Simulation summary

## Ca2Ir2Pb (Immm)
r2SCAN meta-GGA results
mean atomic volume: 22.9 Å³/atom

## BiIn4 (P-3m1)
MACE-MPA-0 (machine-learned potential) results
mean atomic volume: 28.8 Å³/atom

## Au3Zr (Pmmn), (010) biaxial strain, ε = +3%
MACE-MPA-0 (machine-learned potential) results
mean atomic volume: 19.0 Å³/atom

## Pt4Si4TiZr2 (Immm), -1.2% axial strain in the [010] direction
r2SCAN meta-GGA results
mean atomic volume: 16.0 Å³/atom

## silver thioaluminate (P42/m)
DFT (PBEsol) results
mean atomic volume: 26.0 Å³/atom
measured: AgAlS2 (P3m1): volume 18.14 Å³/atom (diffraction)

## zinc fluorogermanate (P-31c)
DFT (PBEsol) results
mean atomic volume: 11.6 Å³/atom

## NaTaF6 (R-3m)
r2SCAN meta-GGA results
mean atomic volume: 15.9 Å³/atom

## Ag2S3SnTeZn (Cm), Cm ordering, 100% unlike pairs
DFT (PBEsol) results
mean atomic volume: 24.1 Å³/atom

## Y2Pt3Pd3 (Pmmm)
DFT (PBEsol) results
mean atomic volume: 16.7 Å³/atom

## PbTe2Zn (R3m), (0001) biaxial strain, ε = +1%
rVV10 results
mean atomic volume: 36.1 Å³/atom

## Co3IrNi (Imm2), (010) biaxial strain, ε = -1%
rVV10 results
mean atomic volume: 11.8 Å³/atom

## Ag3BrCl2Te6 (P1), pressurized to 1.5 GPa
HSE06 hybrid DFT results
mean atomic volume: 28.0 Å³/atom

## GaHg2NaS4 (I-42m), (001) biaxial strain, ε = +2.25%
MACE-MPA-0+D3(BJ) (machine-learned potential) results
remark: doubtful: it relaxed to a cell whose proportions differ from the given one's by over 8%
mean atomic volume: 24.1 Å³/atom

## WGe2 (I4/mmm)
PET-OMat-S (machine-learned potential) results
mean atomic volume: 15.4 Å³/atom

## gamma-manganous sulfide, pressurized to 3 GPa
SevenNet-0 (machine-learned potential) results
remark: not the ground state
mean atomic volume: 21.5 Å³/atom
measured: MnS (F-43m) at ambient pressure: volume 21.95 Å³/atom (diffraction)

## Hf6WSi (Pm-3)
r2SCAN meta-GGA results
mean atomic volume: 19.9 Å³/atom

## In3O12Sc3W (R3)
HSE06 hybrid DFT results
mean atomic volume: 11.9 Å³/atom

## C26H16O2 (P2/c)
r2SCAN+D3(BJ) results
mean atomic volume: 9.3 Å³/atom

## Ni7W (P-6m2), -1.5% axial strain in the [1-100] direction
DFT (PBEsol) results
mean atomic volume: 10.9 Å³/atom

## Co2Fe5Ni (Cmm2), +2% axial strain in the [100] direction
PET-OMat-S (machine-learned potential) results
mean atomic volume: 11.4 Å³/atom

## C13H9BrN2O2Te (P21/c)
r2SCAN+D3(BJ) results
mean atomic volume: 11.0 Å³/atom

## BeCu2PbSe4 (Fmm2)
r2SCAN meta-GGA results
mean atomic volume: 22.3 Å³/atom

## A15 SnV3
DFT (PBEsol) results
mean atomic volume: 14.8 Å³/atom
measured: volume 14.99 Å³/atom (diffraction)

## O6PbPdPt2 (Cmmm)
LAK results
mean atomic volume: 13.0 Å³/atom